Calculations on the point defect Pd_{Mo} in tetragonal SrMoO4 (1 in 4) with HSE yield a calculated maximum bandgap in the neighbourhood of the Fermi energy of 2.449 eV and a calculated energy of the lowest unoccupied state relative to the highest occupied state of 2.449 eV.

With GGA-PBEsol, we obtain for the neutral point defect Va_{O} in beta-PtO2 [Pnnm] (24-atom cell) a calculated maximum bandgap in the neighbourhood of the Fermi energy of 0.308 eV and a calculated energy of the lowest unoccupied state relative to the highest occupied state of 0.308 eV. When PtO2 (P-3m1) is measured, the band gap is 1.8 eV (nanostructure, quoted from Jin et al.).

Calculations on MgCdZnO3 [P63mc] with HSE yield a calculated maximum bandgap in the neighbourhood of the Fermi energy of 2.092 eV and a calculated energy of the lowest unoccupied state relative to the highest occupied state of 2.092 eV.

With HISS, we obtain for Mg2SnSiN4 [I-4] (under -1.5% of biaxial strain in the (001) plane) a calculated maximum bandgap in the neighbourhood of the Fermi energy of 4.509 eV and a calculated energy of the lowest unoccupied state relative to the highest occupied state of 4.509 eV.

With AK13, we obtain for K2NaInAs2 [C2/c] a calculated maximum bandgap in the neighbourhood of the Fermi energy of 2.281 eV and a calculated energy of the lowest unoccupied state relative to the highest occupied state of 2.281 eV.

With HSE, we obtain for the point defect Si_{In} (site 2 of 2) in ordered In0.75Ga0.25As [Pmm2] (1 in 12) a calculated maximum bandgap in the neighbourhood of the Fermi energy of 0.376 eV and a calculated energy of the lowest unoccupied state relative to the highest occupied state of 0.000 eV. Experimentally, undoped In0.75Ga0.25As (alloy, F-43m) has a band gap of 0.57 eV (12 K, band-to-band photoluminescence peak).

With GGA-PBEsol, we obtain for the point defect Cl_{O} (site 1 of 3) in NaPb2O6I [P21/c] (1 in 24) (remark: doubtful) a calculated maximum bandgap in the neighbourhood of the Fermi energy of 1.287 eV.

With r2SCANh, we obtain for P substituting for N (next to 6 Y) in YScN2 [P-3m1] (1 in 24) a calculated maximum bandgap in the neighbourhood of the Fermi energy of 0.650 eV and a calculated energy of the lowest unoccupied state relative to the highest occupied state of 0.650 eV.

With HSE, we obtain for the point defect N_{P} (next to 4 Ga) in Ga5AlP4Sb2 [Pmm2] (1 in 8) a calculated maximum bandgap in the neighbourhood of the Fermi energy of 0.319 eV and a calculated energy of the lowest unoccupied state relative to the highest occupied state of 0.319 eV.

Calculations on a neutral He interstitial in Cd4Al6O12S [I-43m] (46-atom cell) with AM05 yield a calculated maximum bandgap in the neighbourhood of the Fermi energy of 2.954 eV and a calculated energy of the lowest unoccupied state relative to the highest occupied state of 2.954 eV.

Calculations on the neutral point defect Va_{Te} (site 2 of 2) in Zn5S2SeTe2 [R3m] (40-atom cell) with r²SCAN yield a calculated maximum bandgap in the neighbourhood of the Fermi energy of 0.892 eV and a calculated energy of the lowest unoccupied state relative to the highest occupied state of 0.892 eV.

With TASK, we obtain for the neutral point defect Ti_{Al} in TiTcPtAl [F-43m] (32-atom cell) a calculated maximum bandgap in the neighbourhood of the Fermi energy of 0.341 eV and a calculated energy of the lowest unoccupied state relative to the highest occupied state of 0.000 eV.

Calculations on the point defect Ba_{Na} in NaC [Immm] (1 in 16) with HSE (remark: doubtful: the moment doesn't fit the electron count, so bands are partly filled on this k-mesh) yield a calculated maximum bandgap in the neighbourhood of the Fermi energy of 3.901 eV, a calculated energy of the lowest unoccupied state relative to the highest occupied state of 0.000 eV, a total spin moment per cell of 0.750 Bohr magnetons and a max. atomic spin moment m_s of 0.060 Bohr magnetons.

With HSE, we obtain for the point defect Ga_{Cd} (next to 3 S and 1 Te) in Mg3Cd3STe5 [P3m1] (1 in 12) (remark: doubtful) a calculated maximum bandgap in the neighbourhood of the Fermi energy of 0.326 eV, a total spin moment per cell of 0.500 Bohr magnetons and a max. atomic spin moment m_s of 0.146 Bohr magnetons.

Calculations on the point defect Ge_{S} (site 4 of 6) in NbS3-I (1 in 24) with HSE yield a calculated maximum bandgap in the neighbourhood of the Fermi energy of 0.968 eV and a calculated energy of the lowest unoccupied state relative to the highest occupied state of 0.968 eV. Experimentally, undoped NbS3 (P-1) has a band gap of 1.0 eV (photoconduction edge).

With HSE, we obtain for the point defect S_{O} in double perovskite Sr2AlTaO6 (16.7% S) a calculated maximum bandgap in the neighbourhood of the Fermi energy of 5.196 eV and a calculated energy of the lowest unoccupied state relative to the highest occupied state of 5.196 eV.